Calculated properties

* NaAgZr2F11 [C2/m]: r²SCAN maximum local magnetic moment 0.63 μB
* V2O5 (vanadium pentoxide) [C2/m]: r2SCAN+rVV10 calculated direct gap E_g^dir 2.51 eV; vs lab value: V2O5 (Pmmn): smallest direct gap = 2.3 eV (powder, diffuse reflectance)
* NbV2O7 [R-3m]: r²SCAN magnetic moment 0.1 Bohr magnetons per atom
* Li4AuGa [I4/mcm], no spin: r2SCAN+rVV10 volume 18 Å^3/atom
* NpF4 (neptunium tetrafluoride) [I422]: r²SCAN magnetic moment 0.6 Bohr magnetons per atom
* CsNa2TaS4 [Ama2]: r2SCAN+rVV10 density 2.97 g/cm³, decomposition energy (negative if stable) 87 meV per atom, atomization energy per atom 4.28 eV atom⁻¹
* CaCdB2O5 [P1]: r²SCAN enthalpy of formation -2.5 eV atom⁻¹
* Co7Ir [Fm-3m]: r²SCAN maximum local magnetic moment 2.02 μB, magnetisation μ_0M 1.80 T, absolute value of the spin polarization at E_F 50 %, lowest energy among non-FM spin configurations, referenced to FM 142 meV per magnetic atom